Computed values

At the r2SCAN meta-GGA level, MnS₂ (R3̄m) (+2.4% biaxial strain parallel to (0001)) shows a net magnetic moment μ of 1.00 Bohr magnetons per atom.
At the HSE06+D3(BJ) level, AlEu₂Ga (R3m) shows a net magnetic moment μ of 3.85 Bohr magnetons per atom.
At the DFT (PBEsol) level, Fe₄W (I4/mmm) shows a net magnetic moment μ of 1.67 Bohr magnetons per atom.
According to PBEsol+SOC, AlCoIrZr (F4̄3m) (+2.4% biaxial strain parallel to (001)) has a net magnetic moment μ of 0.25 Bohr magnetons per atom.
At the BEEF-vdW level, inverse Heusler Mn2RuSn (F-43m) (-0.5% biaxial strain in the (111) plane) shows a net magnetic moment μ of 1.82 Bohr magnetons per atom.
At the r2SCAN meta-GGA level, S₂V (P6₃mc) shows a net magnetic moment μ of 0.33 Bohr magnetons per atom.
According to LAK, FeGe₂ (I4/mcm) (+0.8% biaxial strain parallel to (110)) has a net magnetic moment μ of 0.65 Bohr magnetons per atom.
According to WC, Al₂Cu₃Ti (P4/mmm) has a net magnetic moment μ of 0.13 Bohr magnetons per atom.
At the HSE06 hybrid DFT level, NiPd₄ (I4/mmm) ([110] axis strained uniaxially by +2%) shows a net magnetic moment μ of 0.50 Bohr magnetons per atom.
At the optB88-vdW level, BaSr2NiO4 (C2/c) shows a net magnetic moment μ of 0.25 Bohr magnetons per atom.
According to DFT-LDA, Cr₂CuMnN (P4/mmm) (remark: doubtful) has a net magnetic moment μ of 0.12 Bohr magnetons per atom.
According to r2SCAN meta-GGA, CoRh₂Zn (Cmmm) (with the lattice vectors of IrRh₂Zn) has a net magnetic moment μ of 0.87 Bohr magnetons per atom.
At the r2SCAN meta-GGA level, Co₂MgMn (P4/mmm) ((001) plane strained biaxially by -2.25%, remaining dimensions unchanged) shows a net magnetic moment μ of 0.97 Bohr magnetons per atom.
According to DFT (PBEsol), AsMn₃Rh (P4̄m2) has a net magnetic moment μ of 0.00 Bohr magnetons per atom.
According to r2SCAN+rVV10, AgFeO2 (I-42d) has a net magnetic moment μ of 0.00 Bohr magnetons per atom.
At the HSE06 hybrid DFT level, Fe₂GaNi (F4̄3m) shows a net magnetic moment μ of 1.49 Bohr magnetons per atom. In the lab, it shows a saturation moment per atom of 1.222 μB (inverse Heusler, Hg2CuTi type, SQUID magnetometry).
At the rVV10 level, Co₃Cu₂NiPt₆ (C2/m) shows a net magnetic moment μ of 0.62 Bohr magnetons per atom.
According to LDA+U, AgEuFSe (P4/nmm) has a net magnetic moment μ of 1.75 Bohr magnetons per atom.
At the HSE12 level, Fe2CoSi (I-4m2) shows a net magnetic moment μ of 1.75 Bohr magnetons per atom. In experiments on Fe2CoSi (F-43m), the saturation moment per atom is 1.22 μB (polycrystal, 5 K, SQUID magnetometry at 5 T).
At the r2SCAN+SOC level, Al₄Fe₅Si (P4/mmm) (-3% biaxial strain parallel to (110)) shows a net magnetic moment μ of 0.27 Bohr magnetons per atom.
At the r2SCAN meta-GGA level, Lu₂MgO₆Rh (R3̄) shows a net magnetic moment μ of 0.10 Bohr magnetons per atom.
At the r2SCAN meta-GGA level, TiO3 (R-3c) (on the lattice of IrO3) (remark: doubtful) shows a net magnetic moment μ of 0.50 Bohr magnetons per atom.
At the v2-sregTM level, TiSTe (P-6m2) shows a net magnetic moment μ of 0.02 Bohr magnetons per atom.
At the DFT (PBEsol) level, CoO₂Se₂Sr₂Zn (P3m1) (uniaxial [112̄0] strain of -1.5%, laterally clamped) (remark: not the ground state; doubtful: the k-mesh, or the interpolation on it, may be too coarse) shows a net magnetic moment μ of 0.36 Bohr magnetons per atom.